Calculated properties

Crystal; Space group; System; Method; Remark; Theoretical band gap Eg [eV]; experiment
LaTlS2; #166; -; HSE06 hybrid DFT; -; 2.71; -
Ga2Al3As5; I-4m2; -; HSE06 hybrid DFT; -; 2.04; -
MgNbVO2F8; #8; -; DD-PBE0; -; 7.62; -
InSiS3; #162; -; DD-RSH-CAM; -; 2.65; -
La2PtPdP2; #187; -; HSE06 hybrid DFT; -; 0.00; -
Au2BrI; #113; uniaxial strain ∥ [110]: +1%; r2SCAN meta-GGA; -; 1.89; -
Hf3NbC4; #123; in the Hf3ZrC4 lattice; HSE06 hybrid DFT; -; 0.00; -
Cd3ZnTe4; #8; -; HSE06 hybrid DFT; -; 1.59; -
BaNiO2; #63; sheared by +1.2% between the [001] and [010] axes; TPSSh; -; 1.78; -
MgCdZn3S5; #160; -; HISS+SOC; -; 3.37; -
Ru2Rh; #194; -; OFR2; -; 0.00; -
Al2AsSb; #156; -; TASK; -; 1.61; -
InVSe2; #187; -; r²SCAN+SOC; -; 0.00; -
HfCuGe; #187; in the HfCuSn lattice; HSE06 hybrid DFT; -; 0.00; -
RbBiCl3F; #8; -; HSE06 hybrid DFT; -; 4.50; -
CuAu3Sn4Sb4; #215; -; r²SCAN+rVV10; -; 0.00; -
SrAlGa4; #191; in the SrMgGa4 lattice; HSE06 hybrid DFT; -; 0.00; -
Be4Te3Se; #38; -; DFT-LDA; -; 1.76; -
LaScAu2O6; #10; -; HISS+SOC; -; 1.78; -
TiZrSnS6; #8; +1.6% (001) biaxial strain, out-of-plane dimension fixed; DD-RSH-CAM; -; 1.51; -
Y4MnFeZn2C2; #139; -; HSEsol; -; 0.00; -
Pb3SnS4; #12; -; r2SCAN meta-GGA; -; 0.34; -
K2CaPbO4; #10; -; HISS+SOC; doubtful: the k-points may have missed a band edge, or a crossing of bands; 3.52; -
WC-type molybdenum phosphide; -; -; r2SCAN meta-GGA; -; 0.00; band gap = 0 eV (a metal, no gap)